Simulation summary

Q: What does DFT-PBE give for beta-Si3N4?
A: The volume per atom is 10.7 Å³ per atom.
Experiment gives Si3N4 (P63/m) a volume of 10.39 Å³/atom (150 K, diffraction).